Computed values

Within optB88-vdW, the (11$\bar{2}$0) face of rhombohedral SnCdAs$_2$ (R$\bar{3}$m, No. 166) (4.0 Å film) is found to have an IP of 5.30 eV.
Within GGA-PBEsol, the (110) surface of zinc-blende GaP (F-43m) (7.8 Å film) is found to have an IP of 5.41 eV. Experiment gives the (110) surface of GaP (F-43m) an ionisation energy of 6.01 eV ((110) face).
The (111) face of cubic CaCl$_2$ (Fm$\bar{3}$m, No. 225) (7.6 Å film) was studied in HSE06@PBE, where its IP equals 8.34 eV.
Within BLYP, the (001) face of monoclinic NbYO$_4$ (P2/c, No. 13) (10.5 Å film) is found to have an IP of 7.04 eV.